bcc Co | LDA | density of states within about 0.2 eV of the Fermi level 1.548 states/eV per atom | mean Fermi velocity 2.980 10⁵ m/s | spin polarisation near the Fermi level -80.50 % | largest spin moment on one atom 1.673 μB | energy relative to the Pm-3n structure 14.66 meV/atom; vs measured: Co (Im-3m): ordered moment = 1.7 μB (film, for Co)
Pt2S6V (C2/m, No. 12) | r2SCAN-L | density of states within about 0.2 eV of the Fermi level 0.475 states/eV per atom | spin polarisation near the Fermi level 89.53 % | largest spin moment on one atom 1.189 μB
HfCrAu6 (P4/mmm) | LDA (remark: not the ground state) | density of states within about 0.2 eV of the Fermi level 0.616 states/eV per atom | spin polarisation near the Fermi level 0.91 % | largest spin moment on one atom 4.030 μB
FeMo (P4/nmm, No. 129) | r²SCAN (remark: not the ground state) | density of states within about 0.2 eV of the Fermi level 0.644 states/eV per atom | mean Fermi velocity 3.956 10⁵ m/s | spin polarisation near the Fermi level 13.82 % | largest spin moment on one atom 2.695 μB
Ag2MgPd5 (I4/mmm, No. 139) | HISS | density of states within about 0.2 eV of the Fermi level 0.358 states/eV per atom
HfSi4Ta2Ti (Pmmm, No. 47) | HSE06 | density of states within about 0.2 eV of the Fermi level 0.334 states/eV per atom
Cu4Se5Te (I4/m, No. 87) | r2SCAN+D3(BJ) | density of states within about 0.2 eV of the Fermi level 0.513 states/eV per atom
Ag3Co2Ti3 (R-3m, No. 166), on the lattice of Ti3Ag3Pt2 | r²SCAN | density of states within about 0.2 eV of the Fermi level 1.020 states/eV per atom | spin polarisation near the Fermi level 0.22 % | largest spin moment on one atom 1.893 μB
Lu3PdNi2 (P4/mmm), -1% biaxial strain in the (100) plane | r²SCAN | density of states within about 0.2 eV of the Fermi level 0.563 states/eV per atom | energy relative to the unstrained cell 1.794 meV/atom | mean in-plane stress, positive in tension -1.714 GPa
TeTi2 (Cmcm, No. 63) | AM05 | density of states within about 0.2 eV of the Fermi level 0.874 states/eV per atom
MgRuIn (Amm2), -2.4% biaxial strain in the (001) plane | r2SCAN+D3(BJ) (remark: doubtful: the average over energy may be far from the value at the Fermi level itself, and can even change the other way) | density of states within about 0.2 eV of the Fermi level 0.364 states/eV per atom
GeMn6Si3 (R3m, No. 160), at 6 GPa | GGA-PBEsol | density of states within about 0.2 eV of the Fermi level 0.940 states/eV per atom | spin polarisation near the Fermi level 60.96 % | largest spin moment on one atom 0.970 μB
BrI2Ti (Ama2, No. 40), +3% uniaxial strain along [010], other dimensions held | vdW-DF-cx (remark: doubtful: the k-mesh, or the interpolation on it, may be too coarse) | density of states within about 0.2 eV of the Fermi level 1.198 states/eV per atom | spin polarisation near the Fermi level 83.65 % | largest spin moment on one atom 0.455 μB
As3Lu2Y (I4/mmm, No. 139) | MS-B86bl | density of states within about 0.2 eV of the Fermi level 0.095 states/eV per atom
MoS4Sn (Cm, No. 8) | rev-vdW-DF2 | density of states within about 0.2 eV of the Fermi level 0.365 states/eV per atom
Hf2S (P63/mmc), -0.8% uniaxial strain along [1-100] | SCAN+rVV10 (remark: doubtful) | density of states within about 0.2 eV of the Fermi level 0.442 states/eV per atom